{"formula": "ZrWSi4", "sg": "F222", "xc": "DFT-PBEsol", "density [g/cm³]": 7.291, "mean distance to the nearest neighbour [Å]": 2.551, "lattice constant a [Å]": 4.812, "lattice constant b [Å]": 8.461, "lattice constant c [Å]": 8.668, "mean distance from the Zr site to its 14 nearest neighbours [Å]": 2.878}
{"formula": "GaAlN2", "sg": "P3m1", "case": "+2% biaxial strain in the (0001) plane, other dimensions held", "xc": "DFT-PBE", "mean distance to the nearest neighbour [Å]": 1.945, "shortest distance from Al to its first shell of neighbours [Å]": 1.920, "longest distance from Al to its first shell of neighbours [Å]": 1.954}
{"formula": "CaY2Ge2", "sg": "P4/mbm", "xc": "DFT-PBE", "formation energy [eV per atom]": -0.7}
{"formula": "platinum(IV) selenide (PtSe2)", "case": "atomically thin sheet", "xc": "DFT-PBEsol", "calculated smallest direct gap [eV]": 1.535}
{"formula": "galena (lead monosulfide)", "xc": "PET-OMat-S (machine-learned potential)", "volume [Å³ per atom]": 27, "experiment": "volume = 25.98 Å³/atom (200 K, diffraction)"}
{"formula": "TaWRh3Co3", "sg": "P-4m2", "xc": "SevenNet-0 (machine-learned potential)", "bulk modulus [GPa]": 217}
{"formula": "tetragonal lanthanum oxide fluoride", "sg": "P4/nmm", "case": "-1.2% uniaxial strain along [110]", "xc": "MACE-MPA-0 (machine-learned potential)", "energy relative to the unstrained cell [meV/atom]": 1.234, "uniaxial stress, positive in tension [GPa]": -2.004}
{"formula": "BST 50/50 (BaSrTi2O6)", "sg": "Fm-3m", "xc": "DFT (LDA)", "calculated smallest direct gap [eV]": 1.760, "experiment": "BaSrTi2O6 (alloy, Pm-3m): smallest direct gap = 3.96 eV (film, optical transmittance)"}
{"formula": "BaSrHfSnO6", "sg": "P42/mmc", "xc": "MACE-MPA-0 (machine-learned potential)", "bulk modulus [GPa]": 145}
{"formula": "HfZrVTe6", "sg": "P3m1", "case": "+4.5% uniaxial strain along [1-100], other dimensions held", "xc": "PBE+D3(BJ)", "mean distance to the nearest neighbour [Å]": 2.823, "shortest distance from Hf to its first shell of neighbours [Å]": 2.863, "longest distance from Hf to its first shell of neighbours [Å]": 2.894}
{"formula": "zinc blende copper monobromide", "xc": "hybrid DFT (HSE06)", "calculated smallest direct gap [eV]": 2.178, "experiment": "band gap = 3.08 eV (γ, cubic, direct, at low temperature)"}
{"formula": "Mg4TiN4", "sg": "P-43m", "xc": "PET-MAD-S 1.6 (machine-learned potential)", "longitudinal speed of sound in a polycrystal [km/s]": 8.934, "transverse speed of sound in a polycrystal [km/s]": 5.247, "elastic Debye temperature [K]": 749.2}
{"formula": "β-Ag2Te", "sg": "P21/c", "case": "-0.8% biaxial strain in the (010) plane", "xc": "DFT-PBE", "calculated band gap [eV]": 0.0, "experiment": "unstrained Ag2Te (P21/c): band gap = 0.06 eV"}
{"formula": "ordered In0.5Ga0.5P", "sg": "Pmn21", "case": "+4.5% shear strain between [001] and [100]", "xc": "HSE06@PBE", "calculated smallest direct gap [eV]": 1.687, "experiment": "unstrained In0.5Ga0.5P (alloy, F-43m): band gap = 1.9 eV (298 K, direct, disordered, lattice-matched to GaAs, spectroscopic ellipsometry)"}
{"formula": "lanthanum scandium oxide (LaScO3)", "sg": "C2/m", "case": "-1.5% biaxial strain in the (100) plane, other dimensions held", "xc": "DFT (r2SCAN)", "electron effective mass [electron masses]": 1.02}
{"formula": "YPd2Si2", "sg": "I4/mmm", "xc": "PET-MAD-S 1.6 (machine-learned potential)", "bulk modulus [GPa]": 129}
{"formula": "InGa6Sb7", "sg": "R3m", "xc": "WC", "remark": "doubtful: it includes the strain energy of another functional's geometry", "formation energy [eV per atom]": -0.1}
{"formula": "B2 YZn", "sg": "Pm-3m", "case": "+2% biaxial strain in the (111) plane, other dimensions held", "xc": "PET-MAD-S 1.6 (machine-learned potential)", "energy relative to the unstrained cell [meV/atom]": 8.602, "mean in-plane stress, positive in tension [GPa]": 2.903}
{"formula": "β-Ga2O3", "sg": "C2/m", "xc": "DFT-PBE", "remark": "doubtful: it includes the strain energy of another functional's geometry", "formation energy [eV per atom]": -1.8, "experiment": "formation enthalpy = -1089.1 kJ/mol (monoclinic, 298 K)"}
{"formula": "aluminum orthotantalate (AlTaO4)", "sg": "C2/m", "case": "+1.5% uniaxial strain along [010]", "xc": "DFT-PBE", "volume [Å³ per atom]": 12, "experiment": "unstrained AlTaO4 (C2/m): volume = 11.73 Å³/atom (diffraction)"}
{"formula": "TaNb2P3", "sg": "Cm", "xc": "PET-OMat-S+D3(BJ) (machine-learned potential)", "bulk modulus [GPa]": 204}
{"formula": "BaCaSb4O12", "sg": "P-31m", "case": "-0.8% biaxial strain in the (0001) plane", "xc": "DFT-PBEsol", "strain normal to the (0001) plane [%]": 0.800}
{"formula": "ordered Sn0.5Ge0.5O", "sg": "P4/nmm", "case": "+3% biaxial strain in the (001) plane", "xc": "DFT (LDA)", "volume [Å³ per atom]": 16}
{"formula": "SiTa", "sg": "I-4m2", "xc": "PET-OMat-S (machine-learned potential)", "formation energy [eV per atom]": 0.1}
{"formula": "L10 PtPd", "case": "-1.5% biaxial strain in the (001) plane, other dimensions held", "xc": "DFT-PBEsol", "remark": "without LO-TO splitting", "highest zone-center phonon [cm⁻¹]": 231}
{"formula": "ordered AlP0.5As0.5", "sg": "P-4m2", "xc": "DFT-PBE", "lattice constant a [Å]": 3.974, "lattice constant c [Å]": 11.22, "density [g/cm³]": 2.996, "mean distance to the nearest neighbour [Å]": 2.425, "shortest distance from As to its first shell of neighbours [Å]": 2.463, "longest distance from As to its first shell of neighbours [Å]": 2.464}
{"formula": "SiO2", "sg": "Cc", "xc": "DFT-PBE", "lattice constant a [Å]": 5.117, "lattice constant b [Å]": 8.798, "lattice constant c [Å]": 8.428, "density [g/cm³]": 2.104, "mean distance to the nearest neighbour [Å]": 1.621, "β of the conventional cell [°]": 91.37, "experiment": "a = 18.49, b = 4.991 Å (single crystal, single-crystal X-ray diffraction, on the paper's own axes), density = 2.27 g/cm³ (tridymite (monoclinic))"}
{"formula": "RuIrGeSi", "sg": "P21", "xc": "WC", "density of states within about 0.2 eV of the Fermi level [states/eV per atom]": 0.714}
{"formula": "Mg4Sb2O", "sg": "I4/mmm", "xc": "SevenNet-l3i5 (machine-learned potential)", "shear modulus (Hill average) [GPa]": 22.23, "Young's modulus (Hill average) [GPa]": 59.95, "elastic constant C11 [GPa]": 101.0, "elastic constant C12 [GPa]": 45.65, "elastic constant C13 [GPa]": 51.45, "elastic constant C33 [GPa]": 92.92}
{"formula": "Pb2ZnS2Te", "sg": "I4mm", "case": "at 4.5 GPa", "xc": "DFT-PBE", "density of states within about 0.2 eV of the Fermi level [states/eV per atom]": 0.215}
{"formula": "TaCu", "sg": "R-3m", "xc": "DFT-PBE", "volume [Å³ per atom]": 16}
{"formula": "In2AsN", "sg": "P-4m2", "case": "-1% biaxial strain in the (001) plane", "xc": "DFT-PBEsol", "calculated band gap [eV]": 0.0}